tetragonal Ru₂Ba₃O₇ in I4/mmm, uniaxially strained by +2% along [001] by LDA (remark: doubtful) -> mean density of states in a window of roughly ±0.4 eV centred on EF 0.627 states/eV per atom, maximum local spin moment 0.270 Bohr magnetons
beta-Si₃N₄, uniaxially strained by +0.8% along [0001] by GFN1-xTB (tight binding) -> calculated E_gap 4.94 eV; vs experiment: unstrained Si3N4 (amorphous): band gap = 5.0 eV (stoichiometric)
B20 CoSi in P2₁3, at 4 GPa by r²SCAN -> melting point 2077 K; vs experiment: CoSi (P213) at ambient pressure: melting point = 1733 K
rock-salt ScP in Fm-3m, at 8 GPa by GGA-PBEsol -> mean density of states in a window of roughly ±0.2 eV centred on EF 0.133 states/eV per atom